Computed values

Measurements on TiNi (Pm-3m) find a bulk modulus of 140 GPa (B2). B2 TiNi (#221) was studied in r²SCAN+D4, where its bulk elastic modulus equals 176 GPa.
As measured, YSb (Fm-3m) has a bulk modulus of 58 GPa. Within r²SCAN+D3, rock-salt YSb (Fm-3m) is found to have a bulk elastic modulus of 66 GPa.
ulexite (NaCaB5O6(OH)6·5H2O) was studied in BEEF-vdW, where its bulk elastic modulus equals 26 GPa.
In experiments on TbB4 (P4/mbm), the bulk modulus is 176.1 GPa (powder, 295 K, diamond-cell XRD to 10 GPa). TbB4 (P4/mbm) was studied in MS2, where its bulk elastic modulus equals 191 GPa.
PrAlO3 (R-3c) was studied in HSE06+D3, where its bulk elastic modulus equals 216 GPa.
As measured, MgAg (Pm-3m) has a bulk modulus of 66.2 GPa (single crystal, 250 K, adiabatic). Within BLYP, B2 MgAg (Pm-3m) is found to have a bulk elastic modulus of 57 GPa.
When KTaO3 (Pm-3m) is measured, the bulk modulus is 235 GPa (cubic perovskite, adiabatic). KTaO3 (Pm-3m) was studied in revPBE, where its bulk elastic modulus equals 178 GPa.
As measured, Ti3SiC2 (P63/mmc) has a bulk modulus of 185.6 GPa (polycrystal, 298 K, resonant ultrasound spectroscopy). Within r²SCAN, Reuss's bound at 300 K, Ti3SiC2 (P63/mmc) is found to have a bulk elastic modulus of 186 GPa.
Experiment gives MnWO4 (P2/c) a bulk modulus of 131 GPa (single crystal, high-pressure single-crystal diffraction of Macavei and Schulz). MnWO4 (#13) was studied in r²SCAN+D3 (remark: D3 may have made this false), where its bulk elastic modulus equals 144 GPa.
In experiments on SrClF (P4/nmm), the bulk modulus is 61 GPa. Within revPBE, matlockite-type SrClF (#129) is found to have a bulk elastic modulus of 40 GPa.
In the lab, Bi2Te3 (R-3m) shows a bulk modulus of 32.5 GPa (alpha, rhombohedral tetradymite). tellurobismuthite (Bi2Te3) was studied in HSE06+D3, where its bulk elastic modulus equals 42 GPa.
When InN (P63mc) is measured, the bulk modulus is 140 GPa (wurtzite, 300 K, adiabatic, derived from measured elastic constants). Within revPBE+D3, wurtzite InN is found to have a bulk elastic modulus of 127 GPa.